Compound  Space group  System  Theory  Remark  Volume per atom [A^3/atom]  expt.
monoclinic Y2TiMoCSi2  #8  -  HSE06  -  17.7  -
trigonal Sc2In3AlN6  #156  -  HSE06  -  11.4  -
Nb2Ir5Al  Pmmm  -  GGA-PBEsol  -  14.8  -
orthorhombic Zn2SnGeN4  #31  -  HSE06  -  12.4  -
cubic SiBr4  #217  -  rev-vdW-DF2  doubtful: two programs disagree under rev-vdW-DF2  38.0  SiBr4 (P21/c): volume = 33.91 Å³/atom (147 K, diffraction)
orthorhombic TiNb2Mo9  #71  -  HSEsol  -  15.4  -
theta-Al2O3  -  +3.6% uniaxial strain along [100]  GGA-PBEsol  -  9.6  unstrained Al2O3 (C2/m): volume = 9.37 Å³/atom (diffraction)
tetragonal SbH4Br  #129  -  HSE06+D3  -  15.3  -